First-principles data

1T-ZrSe2 [P-3m1] | rVV10 | lattice constant a: 3.826 Å | lattice constant c: 6.190 Å; vs observed: a = 3.79, c = 6.18 Å (CdI2 type)
cubic thallium iodide | PET-OMat, harmonic, on a structure that the potential relaxed and DFT didn't (remark: too near zero to be told from an imaginary frequency; without LO-TO splitting) | top optical phonon: 5 cm-1; vs observed: zone-centre TO phonon 52 cm⁻¹ (CsCl type)
KH$_3$Se$_2$O$_6$ (potassium trihydrogen selenite) [Pbcn, orthorhombic] | r2SCAN meta-GGA | volume: 13.3 Å³/atom
Cu$_3$Bi$_6$S$_{10}$I [Pnma, orthorhombic] | HSEsol | calculated least direct gap: 1.37 eV
USi$_3$ (uranium trisilicide) [Pm$\bar{3}$m, cubic] | BEEF-vdW | spin moment of U: 0.00 μB
rhombohedral nickel(II) sulfide | HSE06 hybrid DFT | volume: 14.8 Å³/atom; vs observed: volume 14.02 Å³/atom (diffraction)
alpha-lithium metaborate | DFT (PBE) | volume: 9.9 Å³/atom; vs observed: volume 9.26 Å³/atom (diffraction)
GaGd$_4$SbS$_9$ [Aea2, orthorhombic] | RPBE | lattice constant a: 13.781 Å | lattice constant b: 14.211 Å | lattice constant c: 14.558 Å; vs observed: a = 13.573, b = 13.896, c = 14.098 Å (293 K, diffraction, on the paper's own axes)
InCl3 [C2/m] | r2SCAN meta-GGA | lattice constant a: 6.492 Å | lattice constant b: 11.229 Å | lattice constant c: 6.554 Å | cell angle β: 108.37 degrees; vs observed: a = 6.415, b = 11.09, c = 6.292 Å (229.99 K, X-ray diffraction, on the paper's own axes)
bcc iron | vdW-DF-cx | spin moment of Fe: 2.18 μB; vs observed: ordered moment 2.18 μB (for Fe, net of 3d and 4s parts, neutron diffraction)
spinel CuRh2S4 [Fd-3m] | BEEF-vdW | volume: 17.5 Å³/atom; vs observed: volume 16.76 Å³/atom (diffraction)
InAs (indium arsenide) | rVV10 | elastic constant C33: 67.6 GPa | elastic constant C44: 31.4 GPa | elastic constant C66: 31.4 GPa; vs observed: C44 39.5 GPa (293 K)
chalcopyrite cadmium tin phosphide [I$\bar{4}$2d, tetragonal], geometry: r2SCAN-rVV10 | G0W0 from r²SCAN | calculated band gap: 1.17 eV; vs observed: band gap 1.17 eV (chalcopyrite, direct, lowest interband transition A)
cubic titanium tetrabromide | OFR2 | volume: 34.4 Å³/atom; vs observed: volume 35.67 Å³/atom (diffraction)
Al$_2$Mg$_3$Si$_3$O$_{12}$ garnet | BLYP (remark: the highest of several) | LO phonon at Γ: 995 cm⁻¹
perovskite gadolinium manganite | HSE06 hybrid DFT | volume: 11.6 Å³/atom; vs observed: volume 11.59 Å³/atom (diffraction)